{"compound": "KNa4CuO2Se", "space_group": "P4/mmm", "system": "+1.5% uniaxial strain along [001]", "method": "DFT-PBEsol", "calculated bandgap [eV]": 1.4}
{"compound": "Sn5SSe2Te2", "space_group": "R3m", "method": "hybrid DFT (HSE06)", "volume [Å³/atom]": 29}
{"compound": "NbWSi", "space_group": "Fmmm", "method": "hybrid DFT (HSE06)", "density of states within about 0.2 eV of the Fermi energy [states/eV per atom]": 0.562}
{"compound": "ReNi8", "space_group": "I4/mmm", "method": "MACE-MPA-0 (machine-learned potential)", "lowest optical phonon frequency at Γ (imaginary shown as negative) [cm^-1]": 136.8}
{"compound": "SiC", "space_group": "Cmmm", "system": "pressure: 6 GPa", "method": "r²SCAN+D3(BJ)", "remark": "doubtful: the k-mesh, or the interpolation on it, may be too coarse; without LO-TO splitting", "highest optical phonon frequency at Γ [cm^-1]": 1473, "observed": "SiC (3-layer polytype, F-43m) at ambient pressure: highest zone-centre phonon 795 cm⁻¹ (Raman)"}
{"compound": "Rb6Au2IBr3", "space_group": "C2", "system": "on the lattice of Cs6Au2IBr3", "method": "DFT (LDA)", "calculated bandgap [eV]": 3.0}
{"compound": "Tl2VF6", "space_group": "Fm-3m", "system": "+1.6% uniaxial strain along [111]", "method": "DFT (r2SCAN)", "volume [Å³/atom]": 17}
{"compound": "ordered Ba0.75Ca0.25Te", "space_group": "Cmmm", "method": "optB88-vdW", "volume [Å³/atom]": 41}
{"compound": "YScO3", "space_group": "P21/m", "system": "using the LaScO3 cell parameters", "method": "DFT (r2SCAN)", "calculated lowest direct band-gap energy E_dir [eV]": 3.982}
{"compound": "ZrVAs", "space_group": "I4/mmm", "method": "DFT-PBEsol", "volume [Å³/atom]": 16}
{"compound": "CaCdH2O2F2", "space_group": "Pm", "method": "DFT-PBEsol", "enthalpy of formation [eV per atom]": -2.1}
{"compound": "ZB InP", "system": "sheared by +5.4% between the [001] and [110] axes", "method": "MACE-MPA-0 (machine-learned potential)", "remark": "without LO-TO splitting", "highest optical phonon frequency at Γ [cm^-1]": 289, "observed": "unstrained InP (zinc blende, F-43m): highest zone-centre phonon 302 cm⁻¹ (confocal micro-Raman)"}
{"compound": "LiSi2Sb3", "space_group": "Imm2", "method": "HISS", "remark": "doubtful", "calculated bandgap [eV]": 0.2}
{"compound": "α-MoCl3", "method": "rVV10", "net spin moment [μ_B/atom]": 0.0}
{"compound": "RbPSe3", "space_group": "Immm", "method": "DFT-PBEsol", "enthalpy of formation [eV per atom]": -0.5}
{"compound": "AgZr4InC2", "space_group": "P-6m2", "method": "DFT (r2SCAN)", "electrical resistivity at 300 K [μΩ·cm]": 62}
{"compound": "Sc5GaN6", "space_group": "Pmmm", "method": "hybrid DFT (HSE06)", "calculated bandgap [eV]": 1.3}
{"compound": "NiRhF6", "space_group": "R-3", "method": "hybrid DFT (HSE06)", "volume [Å³/atom]": 13}
{"compound": "Mg2In2O5", "space_group": "R3m", "system": "-1.5% uniaxial strain along [0001]", "method": "DFT (r2SCAN)", "strain energy [meV atom⁻¹]": 1.579, "σ (uniaxial, tension positive) [GPa]": -2.600}
{"compound": "AgGa3As2Te2", "space_group": "P-4m2", "method": "DFT-PBEsol", "bulk elastic modulus [GPa]": 57}
{"compound": "LaZnCu4", "space_group": "F-43m", "method": "DFT (r2SCAN)", "volume [Å³/atom]": 16}
{"compound": "AgAlCl3Br", "space_group": "P1", "method": "DFT (r2SCAN)", "volume [Å³/atom]": 30}
{"compound": "CdSiSb2", "space_group": "I-42d", "method": "DFT (r2SCAN)", "enthalpy of formation [eV per atom]": 0.0}
{"compound": "AgAlSe2", "space_group": "P3m1", "system": "biaxially strained by -1% in the (0001) plane", "method": "PBEsol on HSE06 bands + spin-orbit coupling", "direction-averaged μe at room temperature [cm2/V·s]": 328.8, "mean μe in the strained plane at room temperature [cm2/V·s]": 281.2, "electron drift mobility at room temperature, perpendicular to the strain plane [cm2/V·s]": 424.0, "Tr(μh)/3 at room temperature [cm2/V·s]": 15.87, "μp (∥ strained plane, avg., 300 K) [cm2/V·s]": 18.98, "component of the hole mobility tensor normal to the strained plane at room temperature [cm2/V·s]": 9.666}